When Zr3Ru3VSi2 (10-10) [P-62m] (17.2 Å thick film) is calculated with r2SCAN (remark: doubtful: it includes the strain energy of another functional's geometry), the surface energy is 2.71 J/m2.
When a thin (10-10)-oriented layer of ordered Ta0.5Nb0.5C (≈8 Å thick, C → Ge substitution at the outermost C sites) is calculated with PBEsol, the D(E) averaged from about 0.2 eV below to about 0.2 eV above EF is 0.751 states/eV per atom.
We ran PBE on CuPt-ordered Ga0.5Al0.5As (11-20) [R3m] (4.0 Å thick film) (remark: doubtful: it includes the strain energy of another functional's geometry) and found that its surface energy is 0.51 J/m2.
We ran PET-OMat-S (machine-learned potential) on YSc2AlN4 [Pmm2] (remark: doubtful: the cell and its end members may not have kept one structure) and found that its mixing enthalpy with respect to Pmmm YSc3N4 and Pmmm YAl3N4 is 64.74 meV per atom.
When Ta2VC3 (001) [Immm] (14.0 Å thick film) is calculated with r2SCAN, the electron work function is 3.88 eV.
We ran RPBE+D3 on β-gallium oxide (100) [C2/m] (17.7 Å thick film) (remark: doubtful: it includes the strain energy of another functional's geometry) and found that its surface energy is 0.56 J/m2.
When a thin (111)-oriented layer of AuBi2 (≈8 Å thick, Bi → Sb substitution at the outermost Bi sites) is calculated with RPBE, the electron work function is 4.23 eV.
We ran PBE on K2Pb2Si2O7 [P-3] (remark: doubtful) and found that its mh* (harmonic average over directions) is 2.639 m_0.
When an atomically thin sheet of ordered InTe0.5Se0.5 [Pmn21] (2-layer) is calculated with rev-vdW-DF2, the ionization potential is 5.48 eV.
When Fe3CoNi2 (110) [Pmmm] (6.2 Å thick film) is calculated with MEAM (force field), the surface energy is 2.01 J/m2.
We ran PBE on the (100) surface of NiCu2 [Immm] (5.0 Å film) and found that its calculated bandgap energy is 0.00 eV.
When cubic zirconium oxysulfide (001) (8.5 Å thick film) is calculated with RPBE, the E_vac − E_CBM is 2.81 eV.
Measurements on NaTaO3 (Pnma) find a volume of 12.54 Å³/atom (diffraction). When NaTaO3 [R-3] is calculated with MACE-MPA-0+D3(BJ) (machine-learned potential), the atomic volume is 13.0 Å^3/atom.
We ran LDA on the (110) surface of Mn2NiAu [P4/mmm] (8.3 Å film) and found that its surface energy is 2.13 J/m2.
We ran PBE on Zr3WO8 [P1] and found that its atomic volume is 11.6 Å^3/atom.
Experimentally, SiS2 (Ibam) has a formation enthalpy of -250.6 kJ/mol, or -0.8658 eV/atom (298 K). We ran MACE-MPA-0 (machine-learned potential) on tetragonal silicon disulfide and found that its heat of formation is -0.64 eV atom⁻¹.
We ran PBE on a F-for-C substitution (next to 3 Mo and 3 Ti) in TiMo3CN3 [P3m1] (with 16.7% fluorine) and found that its D(E) averaged from about 0.4 eV below to about 0.4 eV above EF is 0.454 states/eV per atom.
When CoNiB (010) [Ima2] (9.8 Å thick film) is calculated with PBEsol, the average nearest-neighbor distance ⟨dNN⟩ is 2.014 Å, the slab thickness between the outermost nuclei is 8.855 Å and the minimum interatomic distance is 1.904 Å.
We ran LDA on the (001) surface of PdTe2 [Pa-3] (13.3 Å film) (remark: doubtful: it includes the strain energy of another functional's geometry) and found that its surface energy is 0.57 J/m2.
We ran LDA on an Al-for-Ge substitution (site 1 of 2) in GeSi2N4 [Pm] (on 1 of 4 sublattice sites) (remark: doubtful: it includes the strain energy of another functional's geometry) and found that its energy of substitution is -1.49 eV.
We ran MACE-MPA-0 (machine-learned potential) on a neutral interstitial H atom in zinc blende cadmium sulfide [F-43m] (sulfur-rich, 32 atoms/cell) and found that its defect formation enthalpy ΔHf is 0.93 eV.
When LaYRu6B4 [P6/mmm] is calculated with r2SCAN, the volumetric mass density is 9.092 g/cm3, the average nearest-neighbor distance ⟨dNN⟩ is 2.331 Å, the lattice parameter a is 5.530 Å, the length of lattice vector c is 6.052 Å, the average distance from La to its 20 nearest neighbors is 3.157 Å and the average distance from Y to its 20 nearest neighbors is 3.146 Å.
We ran optB88-vdW on In5Ga2AlSb8 [Amm2] and found that its calculated occupied-unoccupied gap is 0.043 eV.
We ran r2SCAN on GaAl3As4 [Amm2] and found that its atomic volume is 22.9 Å^3/atom.
When In3As2P [Cmc21] is calculated with GFN1-xTB (tight binding), the θD^el is 198.2 K.
We ran PET-OMat-S (machine-learned potential) on Hf2CSi (100) [Pmn21] (8.0 Å thick film) and found that its surface energy is 2.12 J/m2.
When GePb3C3Sn [Pmm2] is calculated with r2SCAN, the D(E) averaged from about 0.4 eV below to about 0.4 eV above EF is 0.154 states/eV per atom.
We ran LDA on Z phase (NbCrN) and found that its D(E) averaged from about 0.4 eV below to about 0.4 eV above EF is 0.405 states/eV per atom.
We ran PBE on Hf2GeSiO8 [C2/m] and found that its atomic volume is 10.8 Å^3/atom.
We ran r2SCAN on the (100) surface of Li2CaSiO4 [I-42m] (10.1 Å film) (remark: doubtful: the cell may not be fully relaxed) and found that its ionization potential is 7.14 eV.
We ran PBE on CoWP (100) [Pnma] (11.6 Å thick film) and found that its D(E) averaged from about 0.2 eV below to about 0.2 eV above EF is 0.787 states/eV per atom.
We ran PBE0@PBE on alpha-cadmium sulfate and found that its calculated bandgap energy is 5.69 eV.